First-principles data

MoFeCuZn (#99)
functional: PBE
remark: doubtful: it includes the strain energy of another functional's geometry
formation enthalpy: 0.2 eV per atom

Ag2PbAsI (#156)
functional: MACE-MPA-0 (machine-learned potential)
formation enthalpy: -0.2 eV per atom

HfZrTi2N4 (Cmmm)
functional: PET-OMAD-S (machine-learned potential)
formation enthalpy: -1.9 eV per atom

W3ReSe2Te6 (#6)
functional: optB88-vdW
formation enthalpy: -0.1 eV per atom

CaMgB8 (#31)
functional: r2SCAN
remark: doubtful: it includes the strain energy of another functional's geometry
formation enthalpy: -0.3 eV per atom

CoNiSn2 (#58)
functional: r2SCAN+rVV10
remark: doubtful: it includes the strain energy of another functional's geometry
formation enthalpy: -0.1 eV per atom

NbZr2O6 (#139)
functional: PBE
formation enthalpy: -3.0 eV per atom

Zr2FeAu3 (#166)
functional: PET-OMat-S (machine-learned potential)
formation enthalpy: -0.2 eV per atom

Fe2Co4ZnSi (#166)
functional: PET-OMat-S (machine-learned potential)
formation enthalpy: -0.3 eV per atom

V2PAsS6 (#8)
functional: WC
remark: doubtful: it includes the strain energy of another functional's geometry
formation enthalpy: -0.7 eV per atom

BiSbS3 (#160)
functional: PBE+D3(BJ)
formation enthalpy: -0.4 eV per atom

CdZnO2 (#8), P1 site ordering, fraction of unlike pairs = 54%
functional: LDA
remark: doubtful: it includes the strain energy of another functional's geometry
formation enthalpy: -1.4 eV per atom

Ta2Nb3C5 (#71)
functional: PBEsol
formation enthalpy: -0.7 eV per atom

Mn6AlGaC2 (#225), magnetic ordering: ferromagnetic
functional: r2SCAN
remark: doubtful: it includes the strain energy of another functional's geometry
formation enthalpy: -0.1 eV per atom

ScGaO3 (#15)
functional: r2SCAN+rVV10
remark: doubtful: it includes the strain energy of another functional's geometry
formation enthalpy: -2.8 eV per atom

PdPt3GeSi3 (#6)
functional: SevenNet-l3i5 (machine-learned potential)
formation enthalpy: -0.6 eV per atom

YScAlN3 (Pmmm)
functional: PBE
formation enthalpy: -1.4 eV per atom

WVN2 (#51)
functional: PBE
formation enthalpy: -0.7 eV per atom

YTaO4 (P2/c)
functional: r2SCAN+rVV10
formation enthalpy: -3.6 eV per atom
experiment: formation enthalpy -3.571 eV/atom (M' monoclinic, powder, 298 K, oxide melt solution calorimetry with literature oxide enthalpies)

ScYN2 (I41/amd)
functional: PBE
formation enthalpy: -1.8 eV per atom

Ge3Si2C (P3m1)
functional: MACE-MPA-0 (machine-learned potential)
formation enthalpy: 0.3 eV per atom

LiRhSc2 (#225)
functional: PBEsol
formation enthalpy: -0.5 eV per atom

As2Sb2Se3Te3 (#8)
functional: PBE+D3(BJ)
formation enthalpy: -0.1 eV per atom

Hg2PbSnS4 (#65)
functional: LDA
formation enthalpy: -0.4 eV per atom

SnGe2Si3N8 (Pm)
functional: SevenNet-0 (machine-learned potential)
formation enthalpy: -0.5 eV per atom

Ge3Si5 (#156)
functional: PBE
formation enthalpy: 0.0 eV per atom

α-cristobalite silicon(IV) oxide
functional: PBE
formation enthalpy: -2.7 eV per atom
experiment: formation enthalpy -909.5 kJ/mol, or -3.142 eV/atom (α-cristobalite, 298 K)

CsRbPb2Cl6 (#123)
functional: PBE+D3(BJ)
remark: doubtful: it includes the strain energy of another functional's geometry
formation enthalpy: -1.7 eV per atom

YAlN2 (R-3m)
functional: PET-MAD-S 1.6 (machine-learned potential)
formation enthalpy: -1.5 eV per atom

fluorite hafnium(IV) oxide
functional: PW91
formation enthalpy: -3.6 eV per atom
experiment: HfO2 (phase not stated): formation enthalpy -1147.7 kJ/mol

BeReN2 (P63/mmc)
functional: r2SCAN
formation enthalpy: -0.1 eV per atom

CoZn2V2O8 (C2/c)
functional: PBE+U
formation enthalpy: -2.0 eV per atom